Formula, Symmetry, Case, Method, Remark, Result, experiment
AlCu2Se2Te, Cmc2_1, "(100) slab, slab thickness = 11.8 Å", DFT (PBEsol), -, electronic density of states near the Fermi level (within about 0.2 eV) 0.606 states/eV per atom, -
O5TaV, Pmc2_1, "neutral O vacancy (Vac_O) (site 5 of 5), 28-atom cell, μi = μi(pure element)", r2SCAN meta-GGA, doubtful: it includes the strain energy of another functional's geometry, formation energy 2.78 eV, -
As2La3P, Immm, -, PET-MAD-S 1.6 (machine-learned potential), -, formation enthalpy -1.83 eV atom⁻¹, -
LaRu2YZn, Cm, "Hf substituting for Y (HfY), 1 out of 6", r2SCAN meta-GGA, -, ΔE_sub 0.23 eV, -
pyrite-type GeN2, Pa-3, -, r2SCAN meta-GGA, -, length of lattice vector a 4.678 angstrom, a = 4.67 Å
Sn3SiO8, Immm, -, DFT (PBEsol), -, cell volume per atom 11.1 A^3/atom, -
AsCu2PSi2Zr2, P4mm, "neutral P vacancy (VP), 32 atoms per supercell", r2SCAN meta-GGA, -, average nearest-neighbor outward relaxation at the defect site -0.110 angstrom; greatest distance moved by any host atom 0.114 angstrom, -
Br6Cs2HgSn, R-3, -, HSE06 hybrid DFT, -, calculated width of the largest electronic gap close to EF 0.647 eV; calculated gap between the highest occupied and lowest unoccupied levels 0.647 eV, -
InZr2, C2/m, "(001) slab, slab thickness = 20.7 Å", HSE06 hybrid DFT, -, calculated bandgap energy 0.00 eV, -
Ca5Ga2In, I4/mcm, -, vdW-DF3-opt1, doubtful: it includes the strain energy of another functional's geometry, formation enthalpy -0.45 eV atom⁻¹, -
BaBiO3 (barium bismuth oxide), R3, -, DD-r2SCANH, -, calculated width of the largest electronic gap close to EF 3.460 eV; calculated gap between the highest occupied and lowest unoccupied levels 3.460 eV, -
Ti6CO2, Pnnm, -, PBEsol+DMFT, -, calculated bandgap energy 0.00 eV, -
Ga6SSe2Te3, Cm, "neutral S antisite on the Se site (SSe) (site 1 of 2), 36-atom cell, μi = μi(pure element)", SevenNet-0+D3(BJ) (machine-learned potential), -, formation energy -0.27 eV, -
ZrCr2Al4, I4/mmm, "neutral Cr vacancy, 28-atom cell", DFT (PBEsol), doubtful, total magnetization of the cell 0.020 μ_B; largest on-site spin moment 1.275 μ_B, -
Fe6NiPdPt2, P4mm, -, MACE-MPA-0 (machine-learned potential), -, elastic tensor component C44 107.1 GPa; isotropic Poisson ratio (VRH) 0.320, -
CuTe4Y5, I4/m, "(110) slab, slab thickness = 6.7 Å", r2SCAN+SOC, doubtful: it includes the strain energy of another functional's geometry, surface energy 0.59 J m-2, -
AsGa7P3Sb3, P1, "neutral Ga vacancy (VGa) (site 2 of 7), 42 atoms per supercell", DFT (PBEsol), doubtful: it relaxed to a cell whose proportions differ from the given one's by over 8%, total magnetization of the cell 0.248 μ_B; largest on-site spin moment 0.017 μ_B, -
3R-WS2, R3m, "sheet, 2 layers", HSE06+D3(BJ), doubtful, valence band maximum below the vacuum level 5.72 eV, "WS2 (R3m): ionisation energy = 5.74 eV (film, 1 layer)"
LuNaO8Pd6, Pm-3, "neutral O vacancy (VO), 32-atom cell, μi = μi(pure element)", DFT (PBEsol), -, formation energy 3.02 eV, -
AlIn2N8Sc5, C222, "neutral Sc vacancy (VSc) (site 1 of 4), 48 atoms per supercell", DFT-LDA, -, calculated width of the largest electronic gap close to EF 1.315 eV; calculated gap between the highest occupied and lowest unoccupied levels 0.000 eV, -
Ga2Ti2O7, P21/c, "(010) surface, 4.9 Å film", r2SCAN meta-GGA, -, electron affinity χ 4.09 eV, -
Co4FeMnNi8Pd2, Fmmm, -, DFT (PBEsol), -, volumetric mass density 9.607 g/cc; mean nearest-neighbour (NN) spacing 2.462 angstrom; length of lattice vector a 7.042 angstrom; length of lattice vector b 7.167 angstrom; c 14.10 angstrom; Fe–neighbour distance averaged over the 12 closest atoms 2.474 angstrom, -
In2Ga4As3Sb3, P31m, "(10-10) surface, 19.1 Å film", r2SCAN meta-GGA, -, electron affinity χ 4.14 eV, -
Ca5InSi2, Fmmm, "neutral Ca-on-In antisite, 32-atom cell, from the pure elements", WC, doubtful: it includes the strain energy of another functional's geometry, formation energy 2.13 eV, -
Co4InS8, F-43m, "neutral In-on-S antisite (4-fold site), 26-atom cell", r2SCAN meta-GGA, -, average nearest-neighbor outward relaxation at the defect site 0.281 angstrom; greatest distance moved by any host atom 0.376 angstrom, -
IrLu6Te2, P-62m, -, DFT (PBEsol), -, volumetric mass density 11.49 g/cc; mean nearest-neighbour (NN) spacing 2.958 angstrom; length of lattice vector a 8.038 angstrom; c 3.868 angstrom; Lu–neighbour distance averaged over the 2 closest atoms 2.946 angstrom, -
SeSn4Te7Zn4, Cm, -, DFT-LDA, doubtful: it includes the strain energy of another functional's geometry, formation enthalpy -0.18 eV atom⁻¹, -
Pd6Sb2Sn, P-62m, "(10-10) slab, slab thickness = 6.4 Å", MS-PBEl, -, workfunction 4.40 eV, -
CdMg3Se9Zn5, P31m, -, PET-MAD-S 1.6 (machine-learned potential), -, formation enthalpy -1.05 eV atom⁻¹, -
Al2Na2SSe3, C2, "neutral Se vacancy (VSe) (site 2 of 2), 48-atom cell, μi = μi(pure element)", HSE06 hybrid DFT, doubtful: it includes the strain energy of another functional's geometry, formation energy 3.13 eV, -
NbPd, C2/m, "(100) slab, slab thickness = 4.5 Å", DFT (PBEsol), -, surface energy 1.96 J m-2, -
GaIn3S2Se2, Cm, -, TPSSh, -, calculated bandgap energy 1.95 eV, -